DFT results

Crystal; Symmetry; experimental value; Functional; Atomic volume [Å³/atom]
CuO; P42/mmc; CuO (C2/c): volume 10.13 Å³/atom (diffraction); PET-OMat-S (machine-learned potential); 11.1